Calculations on monazite-type strontium selenate with optB88-vdW yield a formation enthalpy of -1.9 eV per atom. When it is measured, the formation enthalpy is -1143 kJ/mol (298 K).
Calculations on marokite (Mn2CaO4) with r2SCAN yield a formation enthalpy of -2.5 eV per atom.
Calculations on monoclinic thallium gallium selenide (C2/c, monoclinic) with revTPSS yield a formation enthalpy of -0.6 eV per atom.
Calculations on dilead trioxide (P2_1/c, monoclinic) with HSEsol yield a formation enthalpy of -0.9 eV per atom. Experiment gives it a formation enthalpy of -491.7 kJ/mol (298 K).
Calculations on C15 Zn2Hf (Fd-3m, cubic) with B3LYP yield a formation enthalpy of -0.2 eV per atom.
With AM05, we obtain for gamma-Ge3N4 (Fd-3m) a formation enthalpy of 0.0 eV per atom. When Ge3N4 (phase not stated) is measured, the formation enthalpy is -15.1 kcal/mol (298 K).
With r2SCAN, we obtain for corundum-type Nb2Co4O9 a formation enthalpy of -2.0 eV per atom.
Calculations on cubic SrF2 (Fm-3m) with r²SCAN+D3 yield a formation enthalpy of -4.3 eV per atom. As measured, it has a formation enthalpy of -1214 kJ/mol (298 K).
With revTPSS, we obtain for cobalt thiophosphate (C2/m, monoclinic) (remark: it relaxed far from the starting structure) a formation enthalpy of -0.2 eV per atom.
Calculations on CaCu5-type lanthanum pentanickel with HSE06 yield a formation enthalpy of -0.3 eV per atom. When it is measured, the formation enthalpy is -158.9 kJ/mol (CaCu5 type).
With revPBE+D3, we obtain for jadarite (LiNaHSiB3O8) a formation enthalpy of -2.3 eV per atom.
With PBE, we obtain for L12 Pt3Tm a formation enthalpy of -1.1 eV per atom. As measured, Pt3Tm (Pm-3m) has a formation enthalpy of -364.4 kJ/mol (powder, direct synthesis calorimetry).
With r2SCAN, we obtain for Tl2TeI6 (P2_1/c, monoclinic) a formation enthalpy of -0.4 eV per atom.
With vdW-DF-cx, we obtain for orthorhombic perovskite lanthanum scandium oxide a formation enthalpy of -3.7 eV per atom.
Calculations on spinel manganese thiochromite (Fd-3m, cubic) with LAK yield a formation enthalpy of -1.2 eV per atom.
Calculations on copper iron diselenide (P-42m, tetragonal) with BEEF-vdW yield a formation enthalpy of -0.3 eV per atom.